Simulation summary

Q: What does vdW-DF-cx give for w-BN in P63mc (-1.6% biaxial strain in the (11-20) plane)?
A: The average volume per atom is 5.8 Å3/atom.
Measurements on unstrained BN (F-43m) find a volume of 5.91 Å³/atom (diffraction).

Task: estimate the r2SCAN+rVV10 result for Y2ScAlN4 in R3m (remark: doubtful: it includes the strain energy of another functional's geometry).
Answer: heat of formation -1.83 eV atom⁻¹

Q: What does BLYP give for rhombohedral ordered ZnIn0.5Al1.5O4 in R-3m?
A: The direction-averaged hole mass mh (harmonic mean) is 1.808 m0.

Task: estimate the GGA-PBEsol result for a two-dimensional crystal of germanium monoselenide (GeSe).
Answer: ionization potential 4.27 eV

Q: What does PET-OMAD-S+D3(BJ) (machine-learned potential) give for trigonal Al3As2N in P3m1?
A: The heat of formation is -0.39 eV atom⁻¹.

Q: What does LDA give for tetragonal BaO3Sn2 in P4/nmm (remark: doubtful: it includes the strain energy of another functional's geometry)?
A: The heat of formation is -1.75 eV atom⁻¹.

Q: What does GGA-PBEsol give for hexagonal GaO3Sc in P63/mmc?
A: The heat of formation is -2.79 eV atom⁻¹.

Q: What does LDA give for fluorite-type Al2Cu (-3% isotropic strain within the (001) plane)?
A: The lowest zone-centre optic mode frequency (negative when imaginary) is 267.4 1/cm.

Q: What does PBEsol+D3 give for orthorhombic Ge6PbSi in Amm2 (+1.6% [010] uniaxial strain, lateral dimensions fixed)?
A: The total energy per atom referenced to zero strain is 2.187 meV atom⁻¹ and the uniaxial stress σ (positive in tension) is 1.758 GPa.

Q: What does SevenNet-0 (machine-learned potential) give for InAlGa2N3P in Pm (-3% biaxial strain in the (001) plane, other dimensions held)?
A: The total energy per atom referenced to zero strain is 18.59 meV atom⁻¹ and the average of the two in-plane principal stresses (tension taken as positive) is -7.214 GPa.

Q: What does vdW-DF give for tetragonal HfS4V in P-4m2?
A: The heat of formation is -1.16 eV atom⁻¹.

Q: What does GGA-PBE give for SiSn in P63mc (+1% biaxial strain in the (0001) plane, other dimensions held) (remark: doubtful)?
A: The average of the two in-plane principal stresses (tension taken as positive) is 1.482 GPa.

Q: What does AM05 give for delafossite copper indium oxide in R-3m?
A: The bulk elastic modulus is 127 GPa.

Q: What does PBE+U+D3(BJ) give for tetragonal ordered Mg0.5Zn0.5O in P-4m2 (+1.5% isotropic strain within the (001) plane)?
A: The calculated min. direct gap is 2.167 eV.
When Mg0.5Zn0.5O (alloy, P63mc) is measured, the band gap is 4.5 eV (film).

Task: estimate the PET-OMAD-S (machine-learned potential) result for hexagonal tungsten mononitride (WN) in P63mc (remark: without LO-TO splitting).
Answer: highest optical phonon frequency at Γ 784 1/cm

Task: estimate the GGA-PBEsol result for rhombohedral ordered Mg0.2Zn0.8S in R3m.
Answer: calculated min. direct gap 2.179 eV

Task: estimate the RPBE result for ZrGe2SiO8 in C2 (+3% biaxial strain in the (001) plane).
Answer: calculated min. direct gap 4.636 eV

Q: What does LDA give for CdZnTe2 in P3m1?
A: The average volume per atom is 29.6 Å3/atom.

Task: estimate the GGA-PBEsol result for orthorhombic C2CoFeLu2 in Pmmm (+2.4% isotropic strain within the (100) plane) (remark: doubtful: the average over energy may be far from the value at the Fermi level itself, and can even change the other way).
Answer: electronic DOS in a window of about ±0.2 eV centered on the Fermi energy 0.656 states/eV per atom

Task: estimate the CHGNet 0.3.0 (machine-learned potential) result for tetragonal copper(II) oxide (CuO) in P42/mmc (uniaxial [001] strain of +1.2%).
Answer: lowest zone-centre optic mode frequency (negative when imaginary) 127.7 1/cm

Task: estimate the GGA-PBEsol result for tetragonal ordered Sc0.25In0.25Al0.5N in I-4 ((001)-plane biaxial strain: -3%, cell clamped out of plane).
Answer: static dielectric constant κ 10.1

Task: estimate the PET-MAD-S 1.6 (machine-learned potential) result for HgZn5STe5 in P3m1.
Answer: Hill shear modulus 22.09 GPa, Hill Young's modulus EH 57.48 GPa, elastic constant C11 76.34 GPa, elastic constant C12 34.50 GPa, elastic constant C13 28.53 GPa and elastic constant C33 98.84 GPa

Q: What does PBE0@PBE give for monoclinic ordered In0.5Al0.5Sb in Cm?
A: The calculated min. direct gap is 1.737 eV.

Q: What does GGA-PBE give for trigonal Co2Ir in P3m1?
A: The average volume per atom is 12.4 Å3/atom.